When AgMnF3 in Pnma is calculated with DFT (r2SCAN), the maximum on-site magnetic moment is 4.21 μB, the saturation magnetic polarisation Js is 0.00 T and the ferromagnetic stabilization energy relative to the lowest competing magnetic order is -39 meV per magnetic atom. When barium tantalum oxynitride in P3121 is calculated with DFT (PBE), the magnetic moment is 0.00 Bohr magnetons per atom. When CdBe4Te5 in I-4 is calculated with DD-RSH-CAM with spin-orbit coupling, the calculated minimum direct energy gap less the fundamental gap with the dielectric-dependent range-separated hybrid DD-RSH-CAM is 0.67 eV. We ran r²SCAN linear response, mean field on MgVICl3 in P2/m and found that its T_N^MFA (linear response) is 561 K. When KHPOF5 in P21 is calculated with r²SCAN+rVV10, the calculated density is 2.22 g cm⁻³, the energy above the lowest-energy combination of other phases is 60 meV per atom and the cohesive energy Ec is 4.19 eV/atom. We ran hybrid DFT (HSE06) on ThI2Cl2 in Imma and found that its calculated min. direct gap is 3.76 eV. We ran DFT (r2SCAN) on HoCu4In in F-43m and found that its formation energy is -0.32 eV/atom. When LiAg2BiNiO5 in C2/m is calculated with r²SCAN+U, the mean atomic volume is 13.3 Å³/atom. We ran r²SCAN0 on olivine lithium magnesium phosphate and found that its calculated energy band gap is 8.98 eV. We ran r²SCAN+U+rVV10 on Tl2NiCoCl6 in P21/m and found that its calculated density is 5.29 g cm⁻³ and its energy above the lowest-energy combination of other phases is 3 meV per atom. When Cs4PdSn4 in P3 is calculated with DFT (r2SCAN), the mean atomic volume is 45.2 Å³/atom. When Ta3V2Si3C in P63/mcm is calculated with DFT (PBE), the magnetic moment is 0.00 Bohr magnetons per atom. We ran r²SCAN+rVV10 on NiMnO2(OH)2 in P21/c and found that its mean atomic volume is 7.5 Å³/atom. We ran DFT (r2SCAN) on MoFe2Co2Be18 in Fd-3m and found that its magnetic moment is 0.00 Bohr magnetons per atom. We ran DFT (r2SCAN) on ScTiSi2 in P21/m and found that its calculated density is 3.79 g cm⁻³, its energy above the lowest-energy combination of other phases is 53 meV per atom, its cohesive energy Ec is 5.29 eV/atom and its density of states at the Fermi level is 0.50 per eV per atom. We ran r²SCAN+rVV10 on Li2LaVN3 in C2/m and found that its calculated density is 4.47 g cm⁻³, its energy above the lowest-energy combination of other phases is 141 meV per atom and its cohesive energy Ec is 4.94 eV/atom. When PbBiO2Br in P4/mmm (gap: HSE06, wavelength: 589, thickness: 500) is calculated with an independent-particle absorption spectrum (r²SCAN+rVV10, shifted to HSE06's gap), the calculated absorption onset offset E_onset − Eg is 1.88 eV, the polarization anisotropy of the absorption onset is 0.18 eV, the absorption coefficient at 589 nm is 0.01 per μm, the photovoltaic efficiency limit for an absorber thickness of 500 nm is 1.8 %, the 589 nm refractive index is 2.51 and the birefringence value (Δn) at λ = 589 nm is 0.132. We ran DFT (PBE) on Ta3Ir in Pm-3n and found that its formation energy is -0.48 eV/atom. When Sr2CrRuO6 in C2/m is calculated with DFT (r2SCAN), the calculated density is 6.02 g cm⁻³, the energy above the lowest-energy combination of other phases is -50 meV per atom and the cohesive energy Ec is 5.47 eV/atom. We ran DFT (r2SCAN) on Rb2FeCrS4 in Fddd (remark: the magnetic order is undecided) and found that its maximum on-site magnetic moment is 3.21 μB and its saturation magnetic polarisation Js is 0.00 T. When Sr4Lu6O13 in P21/m (compare: mixture) is calculated with RPBE against the same mixture, the ΔE_RPBE vs. competing-phase mixture is 21 meV per atom. When SrCaFeH6 in F-43m is calculated with DFT (PBE), the formation energy is -0.52 eV/atom. We ran DFT (r2SCAN) on MgBeO2 in P3121 and found that its magnetic moment is 0.00 Bohr magnetons per atom. When Na2MgZnP2 in P-4m2 is calculated with HSEsol, the magnetic moment is 0.00 Bohr magnetons per atom. When cobaltic oxide in C2/m is calculated with r²SCAN+U, the calculated density is 5.66 g cm⁻³ and the energy above the lowest-energy combination of other phases is 114 meV per atom. As measured, Co2O3 (phase not stated) has a density of 5.18 g/cm³ (given as specific gravity). We ran DFT (r2SCAN) on Li3Rh4O8 in R-3m and found that its calculated density is 6.08 g cm⁻³, its energy above the lowest-energy combination of other phases is 47 meV per atom, its cohesive energy Ec is 4.57 eV/atom and its density of states at the Fermi level is 0.53 per eV per atom. We ran DFT (r2SCAN) on sodium magnesium fluoride in Im-3 and found that its mean atomic volume is 11.3 Å³/atom. In the lab, NaMgF3 (Pnma) shows a volume of 11.16 Å³/atom (100 K, diffraction). We ran DFT (PBE) on LiCu2TaSe4 in Pma2 and found that its calculated density is 5.30 g cm⁻³, its energy above the lowest-energy combination of other phases is 60 meV per atom and its cohesive energy Ec is 4.04 eV/atom. When PrNiGe in P63/mmc is calculated with DFT (PBE) (remark: 4f moments left out), the magnetic moment is 0.00 Bohr magnetons per atom. When ZnFe2TcO6 in R3 is calculated with DFT (r2SCAN), the ferromagnetic stabilization energy relative to the lowest competing magnetic order is -237 meV per magnetic atom. When Bi2TeS2 in Immm is calculated with r²SCAN+D4, the magnetic moment is 0.00 Bohr magnetons per atom. When SnCl2 in Pmn21 is calculated with r²SCAN+rVV10, the formation energy is -1.19 eV/atom. In the lab, SnCl2 (Pnma) shows a formation enthalpy of -325.1 kJ/mol (298 K).